Within r2SCAN+rVV10, rutile TiO2 with 1 Al for Ti and 1 Ta for Ti in 8 formula units (lowest arrangement found, (101) film clamped to the lattice of SnO2, space group P1, the ideal rutile cell's axes) (remark: not checked against measurements; for one orientation of the dopants) is found to have an a-axis length of 4.734 Å, a b-axis length of 4.747 Å, a c-axis lattice constant of 2.937 Å, a Vf.u. of 32.93 Å³ and a maximum deviation of the cell angles from 90° of 3.6 deg. Within HSE06 hybrid DFT, wurtzite ZnO with Na on 25% of the cation sites and Ga on 25% of the cation sites (stress-free, one quasi-random Zn24Na12Ga12O48 cell) (remark: not checked against measurements) is found to have a cell length a of 3.324 Å and a c-axis lattice parameter of 5.265 Å. layered hexagonal Al0.67Sc0.33N alloyed with Mg and Ti (8.33% and 8.33% of the cation sublattice, respectively), flat layers imposed (fully relaxed, single Al24Sc16Ti4Mg4N48 SQS) was studied in r2SCAN meta-GGA (remark: not checked against measurements), where its cell length a equals 3.471 Å and its c-axis lattice parameter equals 4.316 Å. Hf2Au (I4/mmm) was studied in RPBE, where its cell length a equals 3.274 Å and its c-axis lattice parameter equals 11.838 Å. In experiments on it, a = 3.231, c = 11.606 Å (diffraction). Within DFT-LDA, polar orthorhombic (Pca21) Hf0.5Zr0.5O2 with Ga on 12.5% of the cation sites and Nb on 12.5% of the cation sites (stress-free, one quasi-random Hf12Zr12Ga4Nb4O64 cell) (remark: not checked against measurements) is found to have a cell length a of 5.202 Å, a b-axis lattice constant of 4.939 Å and a c-axis lattice parameter of 4.978 Å. Within r2SCAN+rVV10, rock-salt Al0.67Sc0.33N with 12.5% Hf substitution and 4.17% compensating cation vacancies (both per cation site) (fully relaxed, single Al24Sc16Hf6N48 SQS) (remark: not checked against measurements) is found to have a cell length a of 4.295 Å. cation-codoped polar orthorhombic Hf0.5Zr0.5O2 containing Sc (12.5% of cation sites) and Ta (12.5% of cation sites) (fully relaxed, single Hf12Zr12Sc4Ta4O64 SQS) was studied in r2SCAN meta-GGA (remark: not checked against measurements), where its cell length a equals 5.248 Å, its b-axis lattice constant equals 5.021 Å and its c-axis lattice parameter equals 5.057 Å. Within DFT-LDA, o-Hf0.5Zr0.5O2 (Pca2₁, polar) (film orientation (001), 0% biaxial strain, Hf16Zr16O64 simulation cell, one quasi-random structure) (remark: not checked against measurements) is found to have a cell length a of 5.198 Å, a b-axis lattice constant of 4.997 Å and a c-axis lattice parameter of 5.014 Å. B3 (zinc blende) Al0.83Sc0.17N with compensating vacancy fractions of 2.08% on the cation site and 2.08% on the N site (fully relaxed, single Al39Sc8N47 SQS) was studied in r2SCAN meta-GGA, where its cell length a equals 4.458 Å. Within GGA-PBEsol, wurtzite AlN alloyed with Mg and Ti at 4.17% and 4.17% of the cation sites, respectively (fully relaxed, single Al44Mg2Ti2N48 SQS) (remark: not checked against measurements) is found to have a cell length a of 3.133 Å and a c-axis lattice parameter of 4.989 Å. Within GGA-PBEsol, layered hexagonal (held flat) AlN with Yb on 33.3% of the cation sites (stress-free, one quasi-random Al32Yb16N48 cell) (remark: not checked against measurements) is found to have a cell length a of 3.500 Å and a c-axis lattice parameter of 4.461 Å. LiRhIn2 (Fm-3m) was studied in r2SCAN meta-GGA, where its cell length a equals 6.465 Å. Within r2SCAN meta-GGA, calcium and silicon co-doped zinc blende GaN, 8.33 at.% Ca and 8.33 at.% Si on the cation sublattice (fully relaxed, single Ga40Ca4Si4N48 SQS) (remark: not checked against measurements) is found to have a cell length a of 4.529 Å. perovskite-phase BaTiO3 with 1 magnesium and 2 tantalum co-substituted for titanium in every 8 formula units (lowest-energy config. found, stress = 0, SG Cm, pseudocubic a ≤ b ≤ c) was studied in r2SCAN+rVV10 (remark: not checked against measurements), where its a-axis length equals 4.027 Å, its b-axis length equals 4.036 Å, its c-axis lattice constant equals 4.036 Å, its Vf.u. equals 65.61 Å³, its mean interoctahedral B–X–B bond angle equals 174.8 deg and its maximum deviation of the cell angles from 90° equals 0.1 deg. rutile TiO2 with 1 Sc for Ti and 1 F for O in 16 formula units (lowest arrangement found, stress-free, space group Cm, the ideal rutile cell's axes a ≤ b) was studied in GGA-PBEsol (remark: not checked against measurements), where its a-axis length equals 4.609 Å, its b-axis length equals 4.609 Å, its c-axis lattice constant equals 2.956 Å, its Vf.u. equals 31.40 Å³ and its maximum deviation of the cell angles from 90° equals 0.3 deg. perovskite SrTiO3 with 1 Sr replaced by Ba in a supercell of 4 formula units ((111) film at +2% biaxial strain, space group Pm, pseudocubic axes a ≤ b ≤ c) was studied in DFT-LDA (remark: not checked against measurements; for one orientation of the dopants; its symmetry isn't settled), where its a-axis length equals 3.918 Å, its b-axis length equals 3.919 Å, its c-axis lattice constant equals 3.919 Å, its Vf.u. equals 60.12 Å³, its mean interoctahedral B–X–B bond angle equals 173.5 deg and its maximum deviation of the cell angles from 90° equals 1.1 deg. gallium-doped wurtzite AlN (16.7% of cation sites) (fully relaxed, single Al40Ga8N48 SQS) was studied in DFT-LDA, where its cell length a equals 3.098 Å and its c-axis lattice parameter equals 4.984 Å. anatase TiO2 with 1 Pb for Ti and 2 F for O in 8 formula units (lowest arrangement found, stress-free, space group P-42m, the ideal anatase cell's axes a ≤ b) was studied in GGA-PBEsol (remark: not checked against measurements), where its a-axis length equals 3.789 Å, its b-axis length equals 3.789 Å, its c-axis lattice constant equals 10.548 Å and its Vf.u. equals 37.86 Å³. polar orthorhombic (Pca21) Hf0.5Zr0.5O2 with Gd on 6.25% of the cation sites, Ge on 3.12% of the cation sites and compensating vacancies on 1.56% of the O sites (stress-free, one quasi-random Zr15Hf14Gd2GeO63 cell) was studied in DFT-LDA (remark: not checked against measurements), where its cell length a equals 5.196 Å, its b-axis lattice constant equals 5.021 Å and its c-axis lattice parameter equals 5.044 Å. Within DFT-LDA, nonpolar layered hexagonal ZnO in which the layers are held flat and magnesium substitutes for 50% of the cations by filling neighboring basal layers in sequence (Zn24Mg24O48 supercell, zero stress) (remark: not checked against measurements) is found to have a cell length a of 3.424 Å and a c-axis lattice parameter of 4.235 Å. Within GGA-PBEsol, wurtzite AlN alloyed with Ca and Ti at 8.33% and 8.33% of the cation sites, respectively (film orientation (0001), -3% biaxial strain, Al40Ca4Ti4N48 simulation cell, one quasi-random structure) (remark: not checked against measurements) is found to have a cell length a of 3.092 Å and a c-axis lattice parameter of 5.139 Å. Within r2SCAN+rVV10, wurtzite ZnO with Na on 4.17% of the cation sites and compensating vacancies on 2.08% of the O sites (stress-free, one quasi-random Zn46Na2O47 cell) (remark: not checked against measurements) is found to have a cell length a of 3.244 Å and a c-axis lattice parameter of 5.210 Å. Al0.67Sc0.33N:La (16.7 cat%), layered hexagonal structure with the layers fixed flat (lattice-matched in plane to wurtzite (0001), biaxially strained by +2%, one SQS supercell (Al24Sc16La8N48)) was studied in r2SCAN+rVV10 (remark: not checked against measurements), where its cell length a equals 3.485 Å and its c-axis lattice parameter equals 4.717 Å. yttrium-doped wurtzite Al0.67Sc0.33N (8.33% of cation sites) (film orientation (0001), +1% biaxial strain, Al28Sc16Y4N48 simulation cell, one quasi-random structure) was studied in DFT-LDA (remark: not checked against measurements), where its cell length a equals 3.343 Å and its c-axis lattice parameter equals 4.848 Å. Within r2SCAN+rVV10, wurtzite AlN with B on 4.17% of the cation sites ((0001) film at +2% biaxial strain, one quasi-random Al46B2N48 cell) (remark: not checked against measurements) is found to have a cell length a of 3.144 Å and a c-axis lattice parameter of 4.881 Å. polar orthorhombic (Pca21) ZrO2 with Y on 12.5% of the cation sites and Ta on 12.5% of the cation sites (stress-free, one quasi-random Zr24Y4Ta4O64 cell) was studied in HSE06 hybrid DFT (remark: not checked against measurements), where its cell length a equals 5.281 Å, its b-axis lattice constant equals 5.072 Å and its c-axis lattice parameter equals 5.102 Å. MoNi4 (I4/m) was studied in r2SCAN meta-GGA, where its cell length a equals 5.669 Å and its c-axis lattice parameter equals 3.523 Å. Measurements on it find a = 5.683, c = 3.592 Å (β, tetragonal). Within GGA-PBEsol, polar orthorhombic (Pca21) Hf0.75Zr0.25O2 with uncompensated vacancies on 3.12% of the O sites (stress-free, one quasi-random Hf24Zr8O62 cell) (remark: not checked against measurements) is found to have a cell length a of 5.234 Å, a b-axis lattice constant of 5.026 Å and a c-axis lattice parameter of 5.030 Å. Al0.67Sc0.33N:Ga (16.7 cat%), layered hexagonal structure with the layers fixed flat (lattice-matched in plane to wurtzite (0001), biaxially strained by -3%, one SQS supercell (Al24Sc16Ga8N48)) was studied in r2SCAN+rVV10 (remark: not checked against measurements), where its cell length a equals 3.172 Å and its c-axis lattice parameter equals 4.829 Å. CsCl-type LiTl was studied in RPBE, where its cell length a equals 3.558 Å. Experimentally, LiTl (Pm-3m) has a = 3.431 Å (β-brass type, 300 K). Within GGA-PBEsol, Au2InGa2 (P63/mmc) is found to have a cell length a of 4.2113 Å and a c-axis lattice parameter of 12.9531 Å. Measurements on it find a = 4.205, c = 12.967 Å (powder X-ray diffraction). h-BN-like GaN with 12.5% Hf and 4.17% compensating vacancies on the cation sublattice, constrained to be planar (fully relaxed, single Ga40Hf6N48 SQS) was studied in DFT-LDA (remark: not checked against measurements), where its cell length a equals 3.329 Å and its c-axis lattice parameter equals 4.650 Å.